Computed values

compound	space group	theory	result	observed
CTGS (TaGa3Ca3Si2O14)	-	DFT (r2SCAN)	static relative permittivity 23.7	static permittivity = 22.04 (along c, 296 K, clamped)
La3CaH2	No. 166	DFT (r2SCAN)	mean atomic volume 25.6 A^3/atom	-
Fe2Ge	No. 57	DFT (r2SCAN)	magnetic moment 1.66 Bohr magnetons per atom	-
K2C2O5	No. 38	DFT (r2SCAN)	mean atomic volume 14.5 A^3/atom	-
AgBa2TeO6	No. 87	DFT (r2SCAN)	formation energy -1.88 eV atom⁻¹	-
NaAsSe2	C2/c	r2SCAN, of the electrons alone, at long wavelengths	refraction index 2.818; birefringence magnitude 1.247	-
CuI	No. 67	r2SCAN+D4	formation energy -0.16 eV atom⁻¹	CuI (F-43m): formation enthalpy = -67.8 kJ/mol (298.15 K)
Zr2HfB4Cl2	No. 164	optB86b-vdW	mean atomic volume 13.5 A^3/atom	-
Ti4InN3	No. 194	DFT (r2SCAN)	E_compound − E_competing phases 14 meV/atom; E_coh 6.01 eV atom⁻¹; density of states at the Fermi energy 0.18 per eV per atom	-
Hf2AsN	P63/mmc	DFT (r2SCAN)	mean atomic volume 15.2 A^3/atom	-
Sr2Sb2O2S3	No. 15	hybrid DFT (HSE06)	calculated Eg^dir 2.36 eV	Sr2Sb2O2S3 (P21/c): band gap = 2.44 eV (powder, diffuse reflectance)
SnBaTl2Te4	No. 121	DFT (r2SCAN)	ε_inf 10.89	-